Computed values

Calculations on Cu3Au-type Pt3Ti (+0.5% biaxial strain in the (110) plane) with DFT-PBE yield a mean magnitude of the group velocity on the Fermi surface of 2.761 10⁵ m/s, an energy difference ΔE with respect to the unstrained lattice of 1.127 meV atom⁻¹ and an average in-plane normal stress (+ tensile, − compressive) of 2.231 GPa. With DFT-PBE, we obtain for Ag a mean magnitude of the group velocity on the Fermi surface of 14.03 10⁵ m/s, a G_Hill of 28.93 GPa, an aggregate Young's modulus Y (VRH) of 78.64 GPa, an elastic tensor component C11 of 113.9 GPa, an elastic tensor component C12 of 82.72 GPa and an elastic tensor component C44 of 43.75 GPa. In the lab, it shows a shear modulus of 29 GPa (fcc), a Young's modulus of 81 GPa (fcc, 293 K), a C11 of 124 GPa (A1, single crystal, 298 K, adiabatic), a C12 of 94 GPa (fcc, single crystal, 300 K) and a C44 of 46.1 GPa (single crystal). Calculations on Al3Ir in R-3m, rhombohedral (-2.4% uniaxial strain along [1-100]) with DFT-PBEsol (remark: doubtful) yield a mean magnitude of the group velocity on the Fermi surface of 6.444 10⁵ m/s. Calculations on Heusler Co2FeSi (+1% biaxial strain in the (001) plane, other dimensions held) with DFT-PBEsol yield a mean magnitude of the group velocity on the Fermi surface of 2.737 10⁵ m/s, a highest spin magnetic moment among all atomic sites of 2.702 μB, an energy difference ΔE with respect to the unstrained lattice of 2.622 meV atom⁻¹ and an average in-plane normal stress (+ tensile, − compressive) of 4.662 GPa. Experimentally, unstrained Co2FeSi (L2_1 full Heusler, Fm-3m) has an ordered moment of 2.6 μB (for Fe, 300 K, XMCD at L2). With DFT-PBEsol, we obtain for Pt a mean magnitude of the group velocity on the Fermi surface of 4.329 10⁵ m/s, a G_Hill of 65.43 GPa, an aggregate Young's modulus Y (VRH) of 182.6 GPa, a Poisson's ratio (Voigt–Reuss–Hill average) of 0.395, a longitudinal wave speed cL in a polycrystal of 4.180 km s⁻¹ and a transverse elastic wave velocity in the polycrystal of 1.742 km s⁻¹. In experiments on Pt (Fm-3m), the shear modulus is 60.8 GPa (fcc (A1)), the Young's modulus is 167 GPa (thin rod), the Poisson's ratio is 0.39 (fcc, 293 K), the longitudinal speed of sound is 3.96 km/s (298 K) and the transverse speed of sound is 1730 m/s (293 K). With DFT-PBE, we obtain for ordered Si0.5Ge0.5 in P63/mmc, hexagonal a mean magnitude of the group velocity on the Fermi surface of 11.95 10⁵ m/s. With DFT (LDA), we obtain for P3Sb in Pm, monoclinic (remark: doubtful) a mean magnitude of the group velocity on the Fermi surface of 4.846 10⁵ m/s. Calculations on CsCl-type CuZr (+1% biaxial strain in the (111) plane) with DFT-r2SCAN yield a mean magnitude of the group velocity on the Fermi surface of 2.893 10⁵ m/s. Calculations on BGaNSb in Pmm2, orthorhombic with rev-vdW-DF2 (remark: doubtful) yield a mean magnitude of the group velocity on the Fermi surface of 7.691 10⁵ m/s. Calculations on L12 AuPd3 in Pm-3m, cubic with RPBE (remark: doubtful) yield a mean magnitude of the group velocity on the Fermi surface of 2.423 10⁵ m/s. With PW91, we obtain for Ni3Pt in Pm-3m (on the lattice of Ni3Fe) (remark: doubtful) a mean magnitude of the group velocity on the Fermi surface of 2.683 10⁵ m/s. With BLYP, we obtain for AgPt3 in Pm-3m, cubic a mean magnitude of the group velocity on the Fermi surface of 3.841 10⁵ m/s. With DFT-r2SCAN, we obtain for In3Ge in Fm-3m a mean magnitude of the group velocity on the Fermi surface of 12.57 10⁵ m/s. With MS2, we obtain for CdSe2Sn in P4/mmm, tetragonal (remark: doubtful) a mean magnitude of the group velocity on the Fermi surface of 6.852 10⁵ m/s. With DFT-PBE, we obtain for anti-CdI2-type CTa2 (-1% biaxial strain in the (0001) plane) (remark: doubtful) a mean magnitude of the group velocity on the Fermi surface of 4.157 10⁵ m/s. With MS2, we obtain for Pt2Mo-type Ni2V in Immm, orthorhombic (-1% biaxial strain in the (100) plane) a mean magnitude of the group velocity on the Fermi surface of 3.411 10⁵ m/s. Calculations on L10 NiCu in P4/mmm (+1% uniaxial strain along [110]) with optB88-vdW yield a mean magnitude of the group velocity on the Fermi surface of 2.767 10⁵ m/s, an energy difference ΔE with respect to the unstrained lattice of 0.361 meV atom⁻¹ and a longitudinal stress in uniaxial tension (+) or compression (−) of 0.872 GPa. With DFT (LDA), we obtain for In3Lu in Pm-3m, cubic (-3.6% biaxial strain in the (001) plane) (remark: doubtful) a mean magnitude of the group velocity on the Fermi surface of 6.735 10⁵ m/s. With DFT (LDA), we obtain for NiSe in P42/mmc, tetragonal a mean magnitude of the group velocity on the Fermi surface of 1.955 10⁵ m/s. Calculations on B2 CoAl in Pm-3m with DFT-PBE (remark: doubtful) yield a mean magnitude of the group velocity on the Fermi surface of 2.873 10⁵ m/s. Calculations on AlLa3 in Pm-3m, cubic (on the lattice of La3Sn) with DFT (LDA) (remark: doubtful) yield a mean magnitude of the group velocity on the Fermi surface of 3.014 10⁵ m/s. Calculations on Pb3Sr in Pm-3m, cubic with DFT-r2SCAN (remark: doubtful) yield a mean magnitude of the group velocity on the Fermi surface of 5.493 10⁵ m/s. With DFT-PBE, we obtain for AuIn in Pm-3m (remark: doubtful) a mean magnitude of the group velocity on the Fermi surface of 10.11 10⁵ m/s. Calculations on Heusler Co2MnSb in Fm-3m, cubic with rSCAN yield a mean magnitude of the group velocity on the Fermi surface of 8.143 10⁵ m/s and a highest spin magnetic moment among all atomic sites of 3.636 μB.